Calculated properties

| Crystal | Symmetry | Case | expt. | Method | Remark | Result |
|---|---|---|---|---|---|---|
| O2Ti(B) | - | -1.2% biaxial strain in the (010) plane | TiO2 (TiO2 (B), C2/m): band gap 3.0 eV (n-type) | DFT (PBEsol) | - | computed E_g 2.76 eV |
| YScGaN3 | P3m1 | - | - | DFT (PBE) | doubtful: it includes the strain energy of another functional's geometry | ΔE_f -1.12 eV/atom |
| MoS6W2 | - | sheet, +0.5% biaxial strain in its plane | - | DFT (PBEsol) | doubtful | hole effective mass m_h* harmonically averaged over directions 0.452 m_e |
| simple cubic Bi | - | - | Bi (I, R-3m): bulk modulus 31.5 GPa | PET-OMAD-S (machine-learned potential) | - | bulk modulus 46 GPa |
| rhombohedral LaO3Sc | R-3c, no. 167 | at 2 GPa | LaO3Sc (Pnma) at ambient pressure: band gap 6.0 eV (onset of optical conductivity) | HSEsol | - | computed E_g 5.80 eV |
| rhombohedral Li2NbO6Ta | R3, no. 146 | -2% biaxial strain in the (0001) plane | - | DFT (PBE) | - | a 5.085 Å; length of lattice vector c 14.13 Å; crystal density 6.042 g/cm3; mean nearest-neighbour distance 1.924 Å; minimum distance from Ta to its nearest neighbors 1.906 Å; maximum distance from Ta to its first-shell neighbors 2.110 Å |
| tetragonal Ge2Hf2NiPt | P-4m2, no. 115 | +2% biaxial strain in the (001) plane | - | r2SCAN0 | - | computed E_g^dir 1.598 eV |
| hexagonal HgTe | P63/mmc, no. 194 | - | - | PBE+D3(BJ) | - | ⟨v_F⟩ 2.529 10⁵ m/s |